Computed values

According to r2SCAN meta-GGA, ordered Ba0.5Ca5.5Si2Se5 [P21/m] has a density of 3.58 g/cm³, an energy above competing phases of 38 meV/atom and a cohesive energy of 4.50 eV/atom. At the r2SCAN meta-GGA level, Pr4O5Te [P-3m1] shows a density of 6.84 g/cm³ and an energy above competing phases of 64 meV/atom. According to r²SCAN+U, Sr8AlV3O16 [C2/m] has a calculated band gap of 0.57 eV. According to r²SCAN+rVV10, ZnIn2(P2S6)2 [P2] has a density of 3.22 g/cm³, an energy above competing phases of 1 meV/atom and a cohesive energy of 3.56 eV/atom. According to r²SCAN+rVV10, BaCd2Te3 [Pmn21] has a volume of 37.8 Å³ per atom. According to r²SCAN+U, MgNiP2O7 [C2] has a shear modulus of 68 GPa and a Young's modulus of 176 GPa. At the r2SCAN meta-GGA level, Ta6Co8Be15 [Fm-3m] shows a volume of 10.3 Å³ per atom. As measured, Pd3Tl (I4/mmm) has a volume of 16.11 Å³/atom (diffraction). According to r2SCAN meta-GGA, Pd3Tl [P63/mmc] has a volume of 16.6 Å³ per atom.